LAK predicts that trigonal Na4PNF2 (P3m1) has a density of states within about 0.2 eV of the Fermi level of 0.190 states/eV per atom.

DFT-PBEsol gives orthorhombic Fe2CoNi (Pmma) (biaxial ε_∥ = +3%, (010) plane) a volume of 10.9 Å³/atom.

MACE-MPA-0 (machine-learned potential) gives AuAlSe2 (P3m1) (remark: without LO-TO splitting) a highest zone-center phonon frequency of 375 cm-1.

r²SCAN+rVV10 predicts that MoReS4 (P-6m2) has a density of states within about 0.2 eV of the Fermi level of 0.546 states/eV per atom.

DFT-PBEsol predicts that YAgGe (P-62m) (-1% uniaxial strain along [11-20]) (remark: doubtful: the k-mesh, or the interpolation on it, may be too coarse) has a density of states within about 0.2 eV of the Fermi level of 0.144 states/eV per atom.

GFN1-xTB (tight binding) predicts that rock-salt GaAs has an elastic Debye temperature of 239.6 K. When GaAs (F-43m) is measured, the Debye temperature is 344 K (0 K).

PBEsol+U gives monoclinic Li2MnF5 (C2/c) (-1% uniaxial deformation along [010]) (remark: not the ground state) a largest spin moment on one atom of 3.692 μB.

DFT-PBEsol predicts that orthorhombic ordered Ba0.5Ca0.5Hf0.5Zr0.5O3 (Pmmm) has a computed smallest direct gap of 3.415 eV.

MACE-MPA-0 (machine-learned potential) predicts that tetragonal CuMnSb (I-4m2) (biaxial ε_∥ = -2%, (001) plane) has an energy relative to the unstrained cell of 4.181 meV/atom and a mean in-plane stress, positive in tension of -1.761 GPa.

DFT-PBE gives tetragonal Fe5Co4Pd (P4/mmm) (biaxial ε_∥ = -1%, (001) plane) a lattice constant a of 2.769 Å, a lattice constant c of 15.50 Å, a density of 8.677 g/cm³, a mean distance to the nearest neighbour of 2.472 Å, a shortest distance from Pd to its first shell of neighbours of 2.691 Å and a longest distance from Pd to its first shell of neighbours of 2.769 Å.

optB88-vdW predicts that a sheet of Sn3Ge5S3Se5 has a mean electron effective mass of 0.38 m_e.

DFT (r2SCAN) gives Pb2Zn2Se2TeS (P3m1) a volume of 30.4 Å³/atom.

DFT-PBEsol predicts that trigonal Pb3C2Ge (P3m1) (under 1 GPa pressure) has a density of states within about 0.4 eV of the Fermi level of 0.243 states/eV per atom.

MACE-MPA-0 (machine-learned potential) predicts that cubic Ce3InO (Pm-3m) has a bulk modulus of 71 GPa.

DFT-PBE gives GaAlSe3 (C2/m) a formation energy of -0.64 eV/atom.

MACE-MPA-0 (machine-learned potential) gives hcp Mg (P63/mmc) (biaxial ε_∥ = -1.2%, (11-20) plane) a volume of 22.5 Å³/atom. Experiment gives unstrained Mg (P63/mmc) a volume of 23.79 Å³/atom (diffraction).